Formula, Space group, System, Theory, Remark, Result, measured
NbWSe3Te, "P3m1, No. 156", "substitutional Ta on the Nb site, 1/4 substitution", rev-vdW-DF2, doubtful: it includes the strain energy of another functional's geometry, substitution energy E_sub 0.18 eV, -
CsAg4Se3, P4/mmm, "N substituting for Se (4-fold site), 1 in 12", DFT-LDA, -, lattice constant a 4.258 Å; lattice parameter c 10.11 Å; average bond length at the dopant site (4 nearest neighbors) 2.112 Å; ΔV/V (per-atom volumes) -1.288 %, -
hafnium tin selenide HfSn2Se6, "C2/m, No. 12", "2D form, 1 layer thick", DFT-LDA, -, valence band maximum below the vacuum level 6.08 eV, -
ordered Zr0.5Ti0.5Pb, "Pmma, No. 51", "substitutional W on the Ti site, dopant: W, 25%", DFT-LDA, -, density of states within about 0.4 eV of the Fermi energy 0.703 states/eV per atom, -
LaPd2AsP, "I4mm, No. 107", -, LAK, doubtful: it includes the strain energy of another functional's geometry, ΔH_mix relative to LaPd2As2 (I4/mmm) and LaPd2P2 (I4/mmm) 4.078 meV/atom, -
beta-GaAlO3(100) surface, -, 17.7-Å-thick slab, DFT (PBEsol), doubtful: it includes the strain energy of another functional's geometry, surface energy 0.98 J m⁻², -
ordered SrClBr0.5I0.5(11-20) surface, "R3m, No. 160", 7.2-Å-thick slab, PBE+D3, doubtful: it includes the strain energy of another functional's geometry, surface energy 0.36 J m⁻², -
Sb2Se3 (antimony selenide), "Pnma, No. 62", "2D form, 2-layer-thick film", PBE+D3, -, electron affinity χ 4.39 eV, Sb2Se3 (Pnma): electron affinity = 4.15 eV
Sc3AlN4, R-3m, -, DFT (r2SCAN), -, theoretical minimum vertical band gap 1.910 eV, -
YScO3, R32, "Cl substituting for O (site 1 of 2), 1 in 18", DFT (r2SCAN), -, lattice constant a 5.637 Å; lattice parameter c 14.89 Å; average bond length at the dopant site (4 nearest neighbors) 2.643 Å; ΔV/V (per-atom volumes) 3.974 %, -
KBiF6 (potassium hexafluorobismuthate), "P42/mcm, No. 132", "substitutional Si on the Bi site, 1/4 substitution", DFT-LDA, -, net spin magnetic moment per cell 1 Bohr magnetons; highest spin magnetic moment among all atomic sites 0.169 Bohr magnetons, -
CaCdI4, P2/m, "sheet, 1 layer", PBE+D3(BJ), -, heat of formation -1.33 eV per atom, -
zirconium beryllium silicide ZrBeSi, "P63/mmc, No. 194", "(11-20)-oriented surface, 3.7-Å-thick slab", DFT (PBE), -, vacuum work function 4.19 eV, -
SnS2 (tin disulfide), -, 2D form, revPBE+D3(BJ), -, theoretical largest eigenvalue gap in the neighborhood of the Fermi level 1.702 eV; theoretical E_gap (HOMO-LUMO) 1.702 eV, -
Ga2Al3As5, Cm, "(11-20) surface, 8.0 Å film", DFT (PBEsol), -, surface energy 0.75 J m⁻², -
iridium platinum nickel silicide IrPtNi2Si4, "Pm, No. 6", -, r²SCAN+rVV10, -, density of states within about 0.4 eV of the Fermi energy 0.275 states/eV per atom, -
cubic lutetium dihydride(110) surface, -, 7.0-Å-thick slab, DFT (PBE), -, vacuum work function 1.88 eV, -
IrAl3 intermetallic, "Pm-3m, No. 221", "(111)-oriented surface, 8.9-Å-thick slab", DFT (PBEsol), -, vacuum work function 4.48 eV, -
ordered Cd0.5Zn0.5Te(11-20) surface, "P3m1, No. 156", 9.0-Å-thick slab, PW91, doubtful: it includes the strain energy of another functional's geometry, surface energy 0.16 J m⁻², -
monoclinic hafnium oxide, -, -, HSE06+D3(BJ), -, theoretical bandgap energy 5.65 eV, band gap = 5.9 eV
WTeO6, R-3, -, PET-OMAD-S (machine-learned potential), -, atomic volume 12.4 Å³ per atom, -
Cu2O (cuprous oxide), "Pn-3m, No. 224", -, DFT-LDA, -, theoretical largest eigenvalue gap in the neighborhood of the Fermi level 0.687 eV; theoretical E_gap (HOMO-LUMO) 0.687 eV, "band gap = 2.17 eV (cubic, 298 K)"
cobalt nickel tin silicide CoNiSnSi, "P4mm, No. 99", "(110)-oriented surface, 6.8-Å-thick slab", DFT-LDA, -, vacuum work function 4.73 eV, -
yttrium scandium indium nitride YScInN3, "I4mm, No. 107", -, DFT (PBEsol), -, effective mass of electrons 0.27 m₀, -